Calculated properties

[r²SCAN+rVV10] magnesium metaphosphate in C2/c: mean atomic volume = 11.6 Å³ per atom
[r²SCAN+D4] Al3 Bi4 I13 in Cm: ρ = 4.79 g/cc, formation energy with respect to competing phases = 40 meV atom⁻¹
[r2SCAN] B6 Sc1 Ta1 V1 in P-6m2, spin-unpolarized: calculated VBM–CBM gap = 0.00 eV
[r²SCAN+D4] As1 Cl3 F6 in P2/c: heat of formation = -1.53 eV atom⁻¹
[r²SCAN+U] ferrosoferric oxide in P21/m: site magnetic moment (max.) = 3.91 μ_B, spontaneous magnetization = 0.00 T, energy gain of the FM state over the most stable alternative spin configuration = -160 meV per magnetic atom; vs experiment: Fe3O4 (Fd-3m): ordered moment = 3.82 μB (for Fe, A site, polarized neutron diffraction); Fe3O4 (spinel, Fd-3m): saturation magnetisation = 0.6 T (298 K)
[r²SCAN+rVV10] WOBr4 in I4: ρ = 5.49 g/cc, formation energy with respect to competing phases = -31 meV atom⁻¹, cohesive energy Ec = 3.86 eV atom⁻¹
[PBE] U4Re7Si6 in Im-3m: mean atomic volume = 16.5 Å³ per atom; vs experiment: volume = 16.36 Å³/atom (diffraction)
[r²SCAN+rVV10] Mg1 O6 Rb2 Te2 in R-3m: ρ = 4.77 g/cc, formation energy with respect to competing phases = 21 meV atom⁻¹, cohesive energy Ec = 4.10 eV atom⁻¹